First-principles data

trigonal Te by SevenNet-l3i5+D3(BJ) (machine-learned potential) (remark: without LO-TO splitting) -> highest phonon wavenumber at q = 0 (without LO–TO splitting) 103 cm-1 [experiment: highest zone-centre phonon = 140 cm⁻¹ (trigonal, 300 K, Raman scattering)]
hexagonal InGaS$_2$ [P6$_3$mc] by PET-MAD-S 1.6+D3(BJ) (machine-learned potential) (remark: without LO-TO splitting) -> highest phonon wavenumber at q = 0 (without LO–TO splitting) 329 cm-1
tetragonal Y$_2$ScAlO$_6$ [P4/mmm] by PBEsol (remark: without LO-TO splitting) -> highest phonon wavenumber at q = 0 (without LO–TO splitting) 855 cm-1
tetragonal MgTe$_3$ [P-42$_1$m], (001) biaxial strain, ε = -2% by PBEsol (remark: without LO-TO splitting) -> highest phonon wavenumber at q = 0 (without LO–TO splitting) 254 cm-1
cubic TiFe [Pm-3m], (001) biaxial strain, ε = +3.6% by r²SCAN (remark: without LO-TO splitting) -> highest phonon wavenumber at q = 0 (without LO–TO splitting) 235 cm-1
Sr3CaSe4 [Cmmm], -2.4% biaxial strain in the (001) plane by PET-OMAD-S+D3(BJ) (machine-learned potential) (remark: without LO-TO splitting) -> highest phonon wavenumber at q = 0 (without LO–TO splitting) 216 cm-1
wurtzite SiGe by GFN1-xTB (tight binding) (remark: without LO-TO splitting) -> highest phonon wavenumber at q = 0 (without LO–TO splitting) 333 cm-1 [experiment: Si0.5Ge0.5 (diamond-type random alloy, Fd-3m): highest zone-centre phonon = 490 cm⁻¹ (film, 300 K, Raman scattering)]
ZnAl2O4, sheet by PBEsol (remark: without LO-TO splitting) -> highest phonon wavenumber at q = 0 (without LO–TO splitting) 951 cm-1
tetragonal CoAgZn$_2$ [P4/mmm], (001) biaxial strain, ε = -0.5% by PW91 (remark: without LO-TO splitting) -> highest phonon wavenumber at q = 0 (without LO–TO splitting) 223 cm-1
cubic AcH$_2$ [Fm-3m], under uniaxial strain of -1.5% in the [111] direction by PBEsol (remark: without LO-TO splitting) -> highest phonon wavenumber at q = 0 (without LO–TO splitting) 961 cm-1
trigonal Hg$_3$Zn$_5$Te$_8$ [P3m1] by PET-OMat-S (machine-learned potential) (remark: without LO-TO splitting) -> highest phonon wavenumber at q = 0 (without LO–TO splitting) 179 cm-1
rhombohedral TaMoN [R3m] by PET-OMAD-S (machine-learned potential) (remark: without LO-TO splitting) -> highest phonon wavenumber at q = 0 (without LO–TO splitting) 661 cm-1